r2SCAN+D3(BJ) predicts that Sn3S4Se2 in #12 (uniaxial [010] strain of -1.5%) has a mean atomic volume of 24.1 Å^3/atom. SevenNet-l3i5 (machine-learned potential) predicts that RbLi2Sb in Fm-3m has a mean atomic volume of 26.1 Å^3/atom. SevenNet-l3i5 (machine-learned potential) gives NaAuHPS4 in #1 a mean atomic volume of 25.4 Å^3/atom. LDA predicts that Mg3AsCl3 in #221 has a mean atomic volume of 20.1 Å^3/atom. Experimentally, Zr2Si (I4/mcm) has a volume of 19.29 Å³/atom (diffraction). PET-OMat-S (machine-learned potential) gives Zr2Si in #140 a mean atomic volume of 19.5 Å^3/atom. rigid-ion Morse (force field) predicts that Mg2Zn3O5 in #119 (biaxial ε_∥ = -3%, (001) plane) has a mean atomic volume of 11.7 Å^3/atom. PBEsol gives RbScTe2 in #166 a mean atomic volume of 32.8 Å^3/atom. HISS+SOC gives Au2GeS3 in #9 a mean atomic volume of 23.0 Å^3/atom.